DFT results

| Crystal | Space group | System | experiment | Theory | Result |
|---|---|---|---|---|---|
| V3Cr3Sb2 | R32 | at p = 20 GPa | - | DFT (r2SCAN) | density of states within about 0.2 eV of the Fermi energy 0.683 states/eV per atom |
| C6Cl4Te6Ru2 | C2/m | at 2 GPa | - | r2SCAN+rVV10 | V/N 26.6 Å³ per atom |
| thortveitite (Sc2Si2O7) | - | at p = 10 GPa | Sc2Si2O7 (C2/m) at ambient pressure: volume = 11.47 Å³/atom (diffraction) | DFT-PBEsol | V/N 10.9 Å³ per atom |
| Ba2OsAs2 | I4/mmm | - | - | MACE-MPA-0 (machine-learned potential) | c11 40.59 GPa; c12 37.17 GPa; c13 4.85 GPa; c33 88.43 GPa; c44 -3.55 GPa |